crystal; space group; case; method; remark; theoretical band-gap energy [eV]; lab value
NbMg31C48; #8; -; r²SCANh; -; 1.2; -
Ga2Ca3Si2; #71; -; r²SCAN; -; 0.0; -
Be2GeSiN4; Pmn21; -; HSE; -; 5.9; -
Sr3GeS4; R3m; -; HSE; -; 1.9; -
VNb7Gd8O32; #5; -; HSE; -; 4.6; -
Rb24Pb7SnF48; P1; no spin; r²SCAN; -; 1.1; -
anhydrite (CaSO4); Cmcm; -; HSE; -; 8.2; -
CuNdOTe; #129; -; r²SCAN+rVV10; 4f levels left out; 1.7; band gap 2.26 eV (293 K, optical absorption edge)
LaBr2F; #194; -; HSE; -; 5.1; -
GaCd2AgTe4; #82; -; DD-r²SCANH with spin-orbit coupling; -; 1.1; -
SrRb4I6; #167; -; HSE; -; 4.8; -
FeSi-type RuGe; -; start: r²SCAN; GW (G₀W₀@r²SCAN); -; 0.3; band gap 0.15 eV (B20 cubic, ceramic, electrical resistivity)
GaRhHf; #62; -; r²SCAN; -; 0.0; -
Pt24PbCa7O48; #65; -; HSE; -; 0.9; -
TeF4; P212121; -; DD-r²SCANH with spin-orbit coupling; -; 7.8; -
In2CuAsTe2; #119; -; HSE; -; 0.6; -
MgKSb; #194; -; HSE; -; 1.7; -
BaTe2O6; #63; -; an optimally tuned hybrid with spin-orbit coupling; -; 4.1; -
RhRu6Ta5; #71; -; GGA-PBEsol; -; 0.0; -
AlGaMgO4; #91; -; DD-RSH-CAM with spin-orbit coupling; -; 7.5; -
HgSnSe; Cmme; -; HSE06+D3; -; 0.0; -
PdSr15Ge16O48; #44; -; r²SCANh; -; 1.8; -
GaCdAgTe3; #122; -; evGW0; -; 1.5; -
B1 PbTe; -; -; HSE06+D3; -; 1.0; band gap 0.31 eV (direct)
Ga5Ru6Ta; #65; -; r²SCAN; -; 0.0; -
Al2Fe3V; #65; -; r²SCAN; -; 0.0; -
Ag23CuP8O32; #82; -; r²SCANh; -; 0.5; -
CTe8S7O32; #1; -; HSE; -; 4.4; -
Bi2GeTe4; #166; -; HSE; -; 1.1; band gap 0.2 eV (0 K)
Be15Ge16SbP32; P-4; -; HSE; -; 0.0; -
V7Ge; #229; -; r²SCAN; -; 0.0; -
CrMo7; #166; -; r²SCAN; -; 0.0; -